GaAuPtSi in Pmn2_1 | DFT (r2SCAN) | shear modulus G 41 GPa | Young's modulus 112 GPa
Zn3Li2K2S5 in I-4 | DFT (r2SCAN) | shear modulus G 13 GPa | Young's modulus 34 GPa
Ru12Tl12O41 in I-4m2 | DFT (r2SCAN) | shear modulus G 80 GPa | Young's modulus 206 GPa
Ti5Ga2N3 in R-3m | DFT (r2SCAN) | shear modulus G 123 GPa | Young's modulus 301 GPa
CuYBaTe3 in Cmcm | DFT (r2SCAN) | shear modulus G 18 GPa | Young's modulus 48 GPa
germanium monotelluride in Pca2_1 | r2SCAN+D4 | shear modulus G 9 GPa | Young's modulus 23 GPa; vs measured: GeTe (R3m): shear modulus 23.4 GPa (ultrasonic pulse-echo time of flight), Young's modulus 50.9 GPa (resonant ultrasound spectroscopy at room temperature)
Hf5In2B8 in P-6m2 | DFT (PBEsol) | shear modulus G 93 GPa | Young's modulus 239 GPa
Ta2FeZn3N6 in P2_1 | DFT (r2SCAN) | shear modulus G 51 GPa | Young's modulus 139 GPa